Calculated properties

PBE gives CoNi2Ru (#65) a magnetic moment per atom of 0.81 μB per atom.
PET-OMat-S (machine-learned potential) predicts that δ-TiCu (#123) (+3.6% [100] uniaxial strain, lateral dimensions fixed) has a lowest zone-centre optic mode frequency (negative when imaginary) of 185.7 cm-1.
PET-MAD-S 1.6 (machine-learned potential) gives wurtzite InAs (P63mc) (+2.25% shear strain between [1-100] and [11-20]) (remark: without LO-TO splitting) a highest phonon wavenumber at q = 0 (without LO–TO splitting) of 210 cm-1. Experiment gives InAs (P63mc) a highest zone-centre phonon of 217.2 cm⁻¹ (nanostructure, 78 K, Raman scattering).
PBE+U predicts that NaBe3CoF9 (#9) has a maximum local spin moment of 2.810 μB.
PBE predicts that Pt10In2CS (Pmmm) (at 3 GPa) has a density of states N(E) averaged over approximately EF ± 0.4 eV of 0.384 states/eV per atom.
B3LYP predicts that CdCl2-type CoCl2 (+0.8% [11-20] uniaxial strain) has a maximum local spin moment of 2.646 μB. When unstrained CoCl2 (rhombohedral, R-3m) is measured, the ordered moment is 3.1 μB (for Co, neutron diffraction).
HSE06 gives a sheet of ZrSnSe4 (+3% biaxial strain in its plane) a theoretical Eg^dir of 0.794 eV.
PBE predicts that InBAs2 (#115) (+4.5% biaxial strain in (001), no Poisson relaxation) has a lowest zone-centre optic mode frequency (negative when imaginary) of 82.41 cm-1.
r2SCAN gives HgIn (R-3m) (+2.4% biaxial strain in the (0001) plane, other dimensions held) (remark: doubtful: the k-mesh, or the interpolation on it, may be too coarse) a lowest zone-centre optic mode frequency (negative when imaginary) of 57.99 cm-1.
revPBE predicts that MgY2Te4 (#187) (under biaxial strain of +1% in the (0001) plane) has an electron effective mass of 1.09 mₑ.
MACE-MPA-0 (machine-learned potential) predicts that KBiZr2O6 (#25) (+1.2% [010] uniaxial strain) has a mean atomic volume of 15.2 Å^3/atom.
optB86b-vdW predicts that TiB (#62) (under biaxial strain of +3% in the (100) plane) has a density of states N(E) averaged over approximately EF ± 0.2 eV of 0.567 states/eV per atom.
r2SCAN+D4 predicts that Se (Pmma) has a theoretical band-gap energy of 0.00 eV. In the lab, Se (hexagonal, P3121) shows a band gap of 1.74 eV (300 K, direct).
PBEsol predicts that Ga4PAs3 (Cm) has a formation energy from the elements of -0.32 eV atom⁻¹.
PBEsol predicts that Ge9Si (#119) (under biaxial strain of -1.2% in the (001) plane) has a strain energy per atom of 2.930 meV atom⁻¹ and an average in-plane normal stress (+ tensile, − compressive) of -1.644 GPa.
PBE predicts that DyNi9Ge4 (#140) has an a-axis lattice constant of 7.911 Å and a unit-cell parameter c of 11.73 Å.
PET-OMAD-S (machine-learned potential) predicts that InAl4GaN6 (#156) (under biaxial strain of +1% in the (10-10) plane) has a mean atomic volume of 11.6 Å^3/atom.
revPBE predicts that Sn2HfRuO6 (P4/mmm) (at 8 GPa) has a magnetic moment per atom of 0.10 μB per atom.
PBE+D3(BJ) gives CuSnO2 (#74) (remark: not the ground state) a magnetic moment per atom of 0.17 μB per atom.
PBEsol predicts that LuAl2GaO6 (#146) has a mean atomic volume of 9.9 Å^3/atom.
vdW-DF-cx gives In3GaN4 (P3m1) (+1.2% biaxial strain in the (10-10) plane) a mean atomic volume of 15.1 Å^3/atom.
PET-OMAD-S (machine-learned potential) gives ZrN (#194) (initial structure: NiAs type) a mean atomic volume of 12.3 Å^3/atom. Experimentally, ZrN (Fm-3m) has a volume of 11.99 Å³/atom (diffraction).
PBEsol predicts that Co3GaSnS2 (#166) has a formation energy from the elements of -0.45 eV atom⁻¹.
r2SCAN predicts that LuYAl2O6 (#123) has an electron effective mass of 0.48 mₑ.
PBEsol predicts that NbGa3 (I4/mmm) has a lowest zone-centre optic mode frequency (negative when imaginary) of 89.05 cm-1.
LDA gives AlB3N4 (#115) (under biaxial strain of +3% in the (110) plane) a theoretical Eg^dir of 3.415 eV.
HSE06@PBE gives a nanosheet of GeSb2SeTe3 a theoretical band-gap energy of 0.98 eV.
HSE06 gives Zn5Hg2SeTe6 (#44) a theoretical band-gap energy of 1.26 eV.
r2SCAN gives TiVW2N2 (#20) (under biaxial strain of -2% in the (001) plane) a mean atomic volume of 11.2 Å^3/atom.
EAM (force field) predicts that TiTaAg2 (#123) (remark: doubtful: it relaxed to a cell whose proportions differ from the given one's by over 8%) has a mean atomic volume of 17.6 Å^3/atom.
rVV10 predicts that Pb2ZnF6 (#139) (under 5 GPa pressure) has a mean atomic volume of 13.4 Å^3/atom.
rev-vdW-DF2 gives Pb4C3Ge (#186) a calculated density of 8.864 g/cm3, a mean nearest-neighbour distance of 2.368 Å, an a-axis lattice constant of 3.888 Å, a unit-cell parameter c of 26.83 Å and an avg. 1NN shell distance (Pb site) of 2.349 Å.